{"formula": "Cs2NaBiI6", "sg": "P4/mmm, tetragonal", "case": "P4/mmm ordered phase, 67% dissimilar pairs", "xc": "PBE", "ΔE relative to the Fm-3m configuration [meV/atom]": 23.71}
{"formula": "ZrSe3", "sg": "P21/m", "case": "+1% uniaxial strain along [010]", "xc": "r2SCAN+D3(BJ)", "energy difference ΔE with respect to the unstrained lattice [meV/atom]": 0.892, "uniaxial stress (+ tensile, − compressive) [GPa]": 1.221}
{"formula": "Zn3InGaO6", "sg": "R3m, rhombohedral", "case": "uniaxial [1-100] strain of +2.4%", "xc": "PBEsol", "V/N [Å³ per atom]": 11.8}
{"formula": "FeNbSe4", "sg": "P-6m2, hexagonal", "xc": "rev-vdW-DF2", "V/N [Å³ per atom]": 20.3}
{"formula": "ZnIn2S4", "sg": "Fd-3m, cubic", "case": "uniaxial [111] strain of -1.6%", "xc": "LDA", "energy difference ΔE with respect to the unstrained lattice [meV/atom]": 1.974, "uniaxial stress (+ tensile, − compressive) [GPa]": -1.829}
{"formula": "LuGaAl2O6", "sg": "R3", "xc": "HSE06@PBE", "calculated Eg [eV]": 5.61}
{"formula": "Cu2InGaO4", "sg": "P-6m2, hexagonal", "case": "uniaxially strained by +1.5% along [0001], zero transverse strain", "xc": "PBE0", "calculated Eg [eV]": 2.27}
{"formula": "β-NaFeO2-type MgSiN2", "case": "uniaxial [100] strain of -2%", "xc": "PBE", "V/N [Å³ per atom]": 10.7}
{"formula": "Gd2SeP", "sg": "R-3m, rhombohedral", "case": "(0001) in-plane biaxial strain of +1.5%", "xc": "PBE", "remark": "doubtful", "electronic density of states near the Fermi level (within about 0.2 eV) [states/eV per atom]": 0.567}
{"formula": "PdAu", "sg": "Imma", "xc": "MACE-MPA-0 (machine-learned potential)", "formation energy [eV atom⁻¹]": -0.07}
{"formula": "MnFeCo3Ni3", "sg": "P4mm, tetragonal", "case": "uniaxial [001] strain of +4.5%", "xc": "PBEsol", "electronic density of states near the Fermi level (within about 0.2 eV) [states/eV per atom]": 1.246, "maximum local spin moment [μB]": 2.671, "uniaxial stress (+ tensile, − compressive) [GPa]": 6.694}
{"formula": "CrTiZrN3", "sg": "P3m1, trigonal", "xc": "PBE", "electronic density of states near the Fermi level (within about 0.2 eV) [states/eV per atom]": 0.400, "spin polarization P close to the Fermi level [%]": 4.19, "maximum local spin moment [μB]": 2.266}
{"formula": "LaCuOS", "sg": "P4/nmm, tetragonal", "case": "(110) in-plane biaxial strain of +0.5%", "xc": "PBE", "calculated minimum direct energy gap [eV]": 1.692, "experimental value": "unstrained LaCuOS (tetragonal layered LaCuOS-type, P4/nmm): band gap 3.14 eV (powder, optical absorption edge)"}
{"formula": "SrFeCO2", "sg": "P4/mmm, tetragonal", "xc": "r2SCAN", "remark": "doubtful: it includes the strain energy of another functional's geometry", "formation energy [eV atom⁻¹]": -0.96}
{"formula": "MoTe2", "case": "nanosheet, uniaxial strain of +0.75% in the sheet plane, transverse to the shortest primitive vector", "xc": "PW91", "electronic density of states near the Fermi level (within about 0.2 eV) [states/eV per atom]": 0.241}
{"formula": "EuCaMn4P4", "sg": "P2/m", "case": "+1.6% biaxial strain in the (001) plane", "xc": "PBE", "net spin moment [Bohr magnetons per atom]": 1.52}
{"formula": "Nb3AlC2", "sg": "P63/mmc, hexagonal", "case": "(0001) in-plane biaxial strain of +2%", "xc": "r2SCAN", "V/N [Å³ per atom]": 13.8}
{"formula": "cubic AlSb", "case": "uniaxial [111] strain of -1%", "xc": "PBE", "calculated Eg [eV]": 1.08, "experimental value": "unstrained AlSb (F-43m): band gap 1.68 eV (27 K)"}
{"formula": "ordered PbSe0.75Te0.25", "sg": "P4mm, tetragonal", "xc": "r2SCAN+rVV10", "harmonic average of the effective mass of holes over crystal directions [m_0]": 0.147}
{"formula": "Li4NBr", "sg": "P-43m, cubic", "xc": "HSE06", "calculated minimum direct energy gap [eV]": 1.492}
{"formula": "ordered Si0.375Ge0.625", "sg": "Cm, monoclinic", "case": "(001) in-plane biaxial strain of +1%", "xc": "r2SCAN", "energy difference ΔE with respect to the unstrained lattice [meV/atom]": 2.168, "mean in-plane stress σ∥ (positive = tensile) [GPa]": 1.704}
{"formula": "SrTiO3", "sg": "Amm2, orthorhombic", "xc": "PBE", "remark": "without LO-TO splitting", "maximum zone-center phonon frequency (no LO-TO splitting) [1/cm]": 543, "experimental value": "SrTiO3 (cubic perovskite, Pm-3m): highest zone-centre phonon 544 cm⁻¹ (single crystal, 300 K, infrared ellipsometry)"}
{"formula": "Heusler LuAu2In", "case": "(001) in-plane biaxial strain of +1.5%", "xc": "PBE", "V/N [Å³ per atom]": 21.0, "experimental value": "unstrained LuAu2In (Fm-3m): volume 19.84 Å³/atom (diffraction)"}
{"formula": "NbSnS4", "case": "nanosheet", "xc": "PBEsol+SOC", "electronic density of states near the Fermi level (within about 0.2 eV) [states/eV per atom]": 0.448}